Computed values

formula, symmetry, system, functional, remark, result, experiment
Sc5Pt4Sn, P4/mmm, "Hf substituting for Sc (site 3 of 3), 1 in 20", r2SCAN, doubtful, c-axis lattice parameter 17.47 angstrom, -
rhombohedral strontium bismuth titanium oxide (SrBi2TiO6), R3, "N incorporated on the O sublattice (2-fold site), x_N = 8.33%", r2SCAN, -, c-axis lattice parameter 15.06 angstrom; average distance from the dopant site to its nearest neighbor 1.983 angstrom; relative change in volume per atom -0.222 %, -
tetragonal zinc vanadium oxide (ZnV2O4), I41/amd, "K incorporated on the vanadium sublattice, substituted fraction x = 1/8", PBEsol, not the ground state, c-axis lattice parameter 8.375 angstrom; mean distance between the dopant and its 6 nearest neighbours 2.381 angstrom; relative change in volume per atom 3.500 %, -
orthorhombic InGeGaTe3, Fmm2, -, r2SCAN, -, c-axis lattice parameter 19.07 angstrom; mass per unit volume 6.284 g cm⁻³; average distance from each atom to its closest neighbor 2.870 angstrom; mean interatomic distance between germanium and its 5 nearest neighbouring atoms 2.945 angstrom, -
tetragonal TiIrGa5 intermetallic, P4/mmm, "Li incorporated on the Ga sublattice (11-fold site), substituted fraction x = 1/20", r2SCAN, "doubtful: the cells may differ in a second way, such as a distortion that only some of them made, so their differences needn't come from the stated change", c-axis lattice parameter 6.284 angstrom, -
rhombohedral lead tin telluride (Pb3SnTe4), R-3m, "I incorporated on the Te sublattice (next to 3 Pb and 3 Sn), substituted fraction x = 1/16", r2SCAN, doubtful: two programs disagree under PBEsol, c-axis lattice parameter 44.80 angstrom, -
rhombohedral YC3O6H3, R3m, "Br incorporated on the O sublattice (2-fold site), substituted fraction x = 1/12", r2SCAN, -, c-axis lattice parameter 4.092 angstrom; average distance from the dopant site to its nearest neighbor 1.893 angstrom; relative change in volume per atom 9.852 %, -
tetragonal YAuBi2 intermetallic, P4/mmm, "In incorporated on the Bi sublattice, substituted fraction x = 1/16", r2SCAN, "doubtful: the cells may differ in a second way, such as a distortion that only some of them made, so their differences needn't come from the stated change", c-axis lattice parameter 4.347 angstrom; relative change in volume per atom 0.004 %, -
monoclinic barium silver titanium fluoride (BaAg2TiF8), P2/m, -, r2SCAN, doubtful: two programs disagree under PBEsol, c-axis lattice parameter 5.509 angstrom, -
triclinic Hf3Zr3CN3, P1, "Sn incorporated on the Zr sublattice (next to 2 C and 4 N), substituted fraction x = 1/9", r2SCAN, doubtful: the result may have an error that comes from the set-up or the analysis, c-axis lattice parameter 8.089 angstrom, -
1T-PtS2, P-3m1, "Si substituting for S, 1 in 18", r2SCAN+D3(BJ), "doubtful: the k-mesh, or the interpolation on it, may be too coarse", c-axis lattice parameter 4.831 angstrom; relative change in volume per atom -5.624 %, -
trigonal Sc3GaCN, P-3m1, -, r2SCAN, "doubtful: the k-mesh, or the interpolation on it, may be too coarse", c-axis lattice parameter 19.78 angstrom, -
monoclinic TiC2O6, P21/c, "B incorporated on the C sublattice, x_B = 25%", HSE06, doubtful: two programs disagree under PBEsol, c-axis lattice parameter 7.059 angstrom, -
scheelite-type ScVO4, I41/a, "Na incorporated on the Sc sublattice, substituted fraction x = 1/4", HSE06, -, c-axis lattice parameter 10.89 angstrom; mean distance between the dopant and its 8 nearest neighbours 2.431 angstrom; relative change in volume per atom 4.276 %, -
tetragonal Sn6SiO8, I-4m2, "Bi incorporated on the Sn sublattice, substituted fraction x = 1/12", r2SCAN, -, c-axis lattice parameter 9.886 angstrom; mean distance between the dopant and its 2 nearest neighbours 2.169 angstrom; relative change in volume per atom -0.805 %, -
orthorhombic Ti2HfIr2CoAlGa, I212121, -, r2SCAN, doubtful, c-axis lattice parameter 14.53 angstrom, -
scheelite-type YVO4, -, "Pt incorporated on the vanadium sublattice, substituted fraction x = 1/4", r2SCAN, -, c-axis lattice parameter 11.03 angstrom; mean distance between the dopant and its 4 nearest neighbours 1.936 angstrom; relative change in volume per atom 0.533 %, -
orthorhombic Ag2Al intermetallic, Fmmm, -, PBEsol, doubtful, c-axis lattice parameter 9.058 angstrom, -
NaGeP, R3m, "Ca substituting for Na, 1 in 16", r2SCAN, doubtful, c-axis lattice parameter 16.92 angstrom, -
rhombohedral potassium tin fluoride (KSnF3), R-3, "O incorporated on the F sublattice, x_O = 16.7%", HSE06, -, c-axis lattice parameter 16.26 angstrom; average distance from the dopant site to its nearest neighbor 2.029 angstrom; relative change in volume per atom -3.907 %, -
rhombohedral silver vanadium fluoride (AgVF6), R-3, "Au incorporated on the Ag sublattice, substituted fraction x = 1/4", r2SCAN, doubtful, c-axis lattice parameter 14.58 angstrom, -
tetragonal barium copper oxide (BaCu2O2), I41/amd, -, r2SCAN, doubtful: two programs disagree under PBEsol, c-axis lattice parameter 10.06 angstrom, "a = 5.722, c = 10.064 Å (diffraction)"
orthorhombic calcium rhodium nickel antimonide (Ca2RhNi3Sb4), C222, "Fe incorporated on the Ni sublattice (4-fold site), substituted fraction x = 1/9", r2SCAN, -, c-axis lattice parameter 10.21 angstrom; mean distance between the dopant and its 4 nearest neighbours 2.650 angstrom; relative change in volume per atom 0.390 %, -
tetragonal nickel aluminum oxide (NiAl2O4), I41/amd, "Ta incorporated on the Ni sublattice, substituted fraction x = 1/4", PBEsol, -, c-axis lattice parameter 8.167 angstrom; mean distance between the dopant and its 4 nearest neighbours 1.948 angstrom; relative change in volume per atom 2.913 %, -